At the PET-OMAD-S (machine-learned potential) level, GeSn2N4 in Pm, no. 6 shows a volume of 14.7 Å³/atom.
At the SevenNet-0 (machine-learned potential) level, MgHfO3 in I4/mcm shows a lowest optical-branch frequency at the BZ center (negative for an imaginary mode) of -280.8 cm^-1.
At the MACE-MPA-0 (machine-learned potential) level, ordered Ba0.5Sr0.5PbO3 in Fm-3m, no. 225 shows a longitudinal wave speed cL in a polycrystal of 4.829 km/s, a vt (polycrystal) of 2.687 km/s and an elastic Debye temperature θD of 352.7 K.
At the MACE-MPA-0 (machine-learned potential) level, ordered In0.6Ga0.4P0.8As0.2 in R3m, no. 160 shows a volume of 25.0 Å³/atom.
According to LDA, alpha-MnTe in P63/mmc (remark: doubtful) has a D(E) averaged from about 0.2 eV below to about 0.2 eV above EF of 0.309 states/eV per atom.
At the PET-MAD-S 1.6 (machine-learned potential) level, YInN2 in P4/mmm, no. 123 shows a bulk modulus K of 161 GPa.
At the r²SCAN level, SnWO5 in Cm, no. 8 (under 2.5 GPa pressure) shows an a-axis length of 12.46 Å, a b-axis lattice constant of 7.127 Å, a c-axis length of 7.106 Å, a density of 7.239 g cm⁻³, a nearest-neighbor distance averaged over all atoms of 1.907 Å and a shortest W–X distance (X in the first shell) of 1.798 Å.
At the vdW-DF-cx level, β-brass (CuZn) in Pm-3m (-1.2% biaxial strain in the (110) plane) shows a volume of 12.2 Å³/atom. Measurements on unstrained CuZn (Pm-3m) find a volume of 12.77 Å³/atom (diffraction).